Calculated properties

formula	space group	case	theory	V/N [Å3/atom]	experimental value
antifluorite distrontium silicide	-	-	DFT (LDA)	34.6	Sr2Si (Pnma): volume = 33.35 Å³/atom (diffraction)
HgTe	F-43m	at 2 GPa	DFT-PBEsol	33.3	HgTe (F-43m) at ambient pressure: volume = 33.70 Å³/atom (diffraction)
zinc-blende aluminium phosphide	-	+1% uniaxial strain along [111]	PET-OMAD-S (machine-learned potential)	20.6	-
2H-elemental silver	-	-	MS2	16.8	volume = 17.81 Å³/atom (diffraction)
InGaPSb	P4mm	-	DFT-r2SCAN	24.6	-
aluminium arsenide	-	-	GFN1-xTB (tight binding)	21.7	volume = 22.67 Å³/atom (diffraction)
Cu3Au-type Pt$_3$Sn	-	at 8 GPa	DFT-PBEsol	15.6	Pt3Sn (Pm-3m) at ambient pressure: volume = 16.00 Å³/atom (diffraction)
YGa$_2$	P6/mmm	-	PET-OMat-S (machine-learned potential)	21.1	volume = 21.05 Å³/atom (diffraction)
ScInN$_2$	R3m	+0.8% biaxial strain in the (0001) plane	DFT-PBEsol	15.0	-
InGa$_2$AlAs$_4$	I-42m	-	DFT (LDA)	23.3	-
NiAs-type SnCu	P63/mmc	at 4 GPa	vdW-DF-cx	18.1	SnCu (P63/mmc) at ambient pressure: volume = 19.33 Å³/atom (diffraction)
HfZr$_3$N$_4$	I4/mmm	-	DFT-PBEsol	11.7	-
CaF2-type PtGa$_2$	-	-1% biaxial strain in the (110) plane	PET-MAD-S 1.6 (machine-learned potential)	17.5	unstrained PtGa2 (Fm-3m): volume = 17.21 Å³/atom (diffraction)
MoWC$_2$	P-3m1	-	DFT-PBEsol	10.3	-
CdZnS$_2$	P-4m2	-1.2% biaxial strain in the (001) plane	Stillinger-Weber (force field)	21.9	-
ScTiN$_2$	P4/mmm	1 + 1 superlattice	DFT-PBEsol	10.1	-
LiZnP	F-43m	-2.25% uniaxial strain along [111]	DFT-PBEsol	15.1	unstrained LiZnP (F-43m): volume = 16.08 Å³/atom (diffraction)
β-cristobalite silicon dioxide	I-42d	+0.75% biaxial strain in the (001) plane	DFT-PBEsol	15.3	unstrained SiO2 (P3121): volume = 12.56 Å³/atom (diffraction)
B1 zinc(II) sulfide	-	-	DFT (LDA)	15.3	ZnS (8-layer polytype, P63mc): volume = 19.71 Å³/atom (diffraction)
defect chalcopyrite HgAl$_2$Te$_4$	-	-	DFT-PBE	33.6	-
wurtzite beryllia	P6$_3$mc	at 3 GPa	PET-OMAD-S (machine-learned potential)	6.8	BeO (P63mc) at ambient pressure: volume = 6.90 Å³/atom (diffraction)
Cd2SSe	P-4m2	-2.4% biaxial strain in the (001) plane	revTPSS	27.0	-
LaAl2As2	P-3m1	-	DFT-PBEsol	22.0	-
zinc-blende InP	F-43m	-0.5% biaxial strain in the (001) plane	GFN1-xTB (tight binding)	26.6	unstrained InP (F-43m): volume = 25.41 Å³/atom (diffraction)